DFT results

compound & symmetry & case & functional & remark & result & expt. \\
\hline
Hf1 N3 Zr2 & No. 164 & neutral N vacancy (V$_{\mathrm{N}}$) (next to 6 Zr), 24-atom cell & AM05 & doubtful & density of states within about 0.4 eV of the Fermi energy 0.325 states/eV per atom & - \\
beta-Ge3N4 & P63/m & (0001) surface, 6.2 Å film & HSE06+D3(BJ) & - & E$_{vac}$ − E$_{VBM}$ 7.01 eV & - \\
Br3 Cl3 K2 W1 & No. 42 & - & DFT-PBEsol & doubtful: it includes the strain energy of another functional's geometry & mixing energy relative to K$_{2}$WCl$_{6}$ and K$_{2}$WBr$_{6}$ in the Fm$\bar{3}$m structure 3.651 meV per atom & - \\
As2 Na1 Sn2(11$\bar{2}$0) slab & No. 166 & 6.1 Å film & DFT-PBE & - & mean distance to the closest neighbouring atom 2.735 Å; geometric slab thickness excluding atomic radii 4.227 Å; closest atom–atom distance 2.640 Å & - \\
Cd1 Cl2 & No. 166 & nanosheet, 1 layer & vdW-DF-cx & - & calculated energy gap 4.19 eV & bulk Cd1 Cl2 (R-3m): band gap 6.4 eV (single crystal, near-normal-incidence reflectance) \\
Co1 Ni1 Si4(100) slab & No. 12 & 18.5 Å film & DFT-PBEsol & - & mean distance to the closest neighbouring atom 2.283 Å; geometric slab thickness excluding atomic radii 16.76 Å; closest atom–atom distance 2.248 Å & - \\
ordered Mg$_{0.25}$Zn$_{0.75}$O(11$\bar{2}$0) slab & No. 156 & 4.9 Å film & HSE06@PBE & - & E$_{vac}$ − E$_{VBM}$ 7.31 eV & - \\
3C-SiC & F-43m & N substituting for C, 1 in 27 & DFT-PBE & doubtful & total spin magnetic moment of the cell 0.002 μ_B; largest atomic spin magnetic moment 0.000 μ_B & - \\
Hf3 Se5 Te1 & No. 156 & neutral Se self-interstitial (Se$_{\mathrm{i}}$), 36-atom cell & r2SCAN+rVV10 & - & density of states within about 0.4 eV of the Fermi energy 0.214 states/eV per atom & - \\
Pd1 Se1(11$\bar{2}$0) slab & No. 194 & 3.8 Å film & DFT-r2SCAN & - & density of states within about 0.4 eV of the Fermi energy 0.897 states/eV per atom & - \\
RbThCuS3 & Cmcm & neutral Cu vacancy, 36-atom cell, from the pure elements & SevenNet-l3i5 (machine-learned potential) & - & formation energy 0.70 eV & - \\
CdZrCSe & P3m1 & - & PBE0@PBE & - & calculated E$_{g}$^dir 2.314 eV & - \\
ordered W$_{0.25}$Mo$_{0.75}$S$_{2}$ & No. 187 & - & SevenNet-0+D3(BJ) (machine-learned potential) & - & isotropic shear modulus μ (Hill approximation) 32.93 GPa; Young's modulus (Voigt–Reuss–Hill average) 86.10 GPa; elastic constant C$_{11}$ 210.4 GPa; elastic constant C$_{12}$ 109.6 GPa; elastic constant C$_{13}$ 17.71 GPa; elastic constant C$_{33}$ 79.87 GPa & - \\
CdZn3Se3Te & Pmm2 & - & HSE06@PBE & - & calculated widest band gap in the vicinity of the Fermi level 1.515 eV; calculated energy gap between occupied and unoccupied states 1.515 eV & - \\
TaReS2Te2 & Imm2 & neutral S-on-Re antisite, 24-atom cell & DFT-PBE & - & density of states within about 0.4 eV of the Fermi energy 0.397 states/eV per atom & - \\
WMo3S6Se2 & Cm & neutral Mo vacancy (site 1 of 3), 24-atom cell, from the pure elements & WC & doubtful: it includes the strain energy of another functional's geometry & formation energy 5.85 eV & - \\